| crystal | space group | system | functional | remark | result | lab value |
|---|---|---|---|---|---|---|
| Rh₄PdAl₅ | P4/mmm | - | r²SCAN | - | unit-cell edge length a 2.952 angstrom; cell length c 15.41 angstrom; theoretical density 8.074 g/cm³; mean nearest-neighbor separation 2.585 angstrom; shortest interatomic distance 2.571 angstrom | - |
| silver zinc phosphate | I4̄ | - | WC | - | CBM effective mass 0.41 mₑ | - |
| Zn₃Al | P4/mmm | neutral Zn monovacancy (next to 4 Al and 8 Zn), Al-rich limit, 32-atom supercell | SOGGA | doubtful | formation energy E_f 0.55 eV | - |
| ScNiAlN | P4/nmm | - | PBEsol | - | compression modulus 153 GPa | - |
| CaNiSi₂ | C2/c | As incorporated on the Si sublattice (4-fold site), 1 out of 16 | HSE06 | - | ΔE_sub -0.17 eV | - |
| La₂AuAl₇ | P4mm | Ga incorporated on the Al sublattice (site 2 of 5), 1 out of 28 | PBEsol | - | mean density of states in a window of roughly ±0.4 eV centred on E_F 0.401 states/eV per atom | - |
| KReO4 | I41/a | neutral Re vacancy, 24-atom cell | DD-r2SCANH | doubtful | calculated largest energy gap near the Fermi level 3.067 eV | - |
| SrAu₂In | R3̄m | - | HSE06 | - | mean density of states in a window of roughly ±0.4 eV centred on E_F 0.390 states/eV per atom | - |
| NbPtGe | Pnma | (010) surface, 3.9 Å film | r2SCAN+SOC | - | calculated E_g 0.00 eV | bulk NbPtGe (Pnma): band gap 0 eV (metallic, no gap) |
| La₃GaC | C2/m | - | PBEsol | - | formation enthalpy -0.29 eV per atom | - |
| Ti3RePd10Cu2 | Pmmm | - | BEEF-vdW | - | mean density of states in a window of roughly ±0.4 eV centred on E_F 1.026 states/eV per atom; electron spin polarization in an energy window around E_F 18.83 %; maximum site-projected spin moment 2.065 μ_B | - |
| LaRhNiSnAs | P4/nmm | (100) face, 8.6 Å thick layer | LDA | - | work function Φ 4.25 eV | - |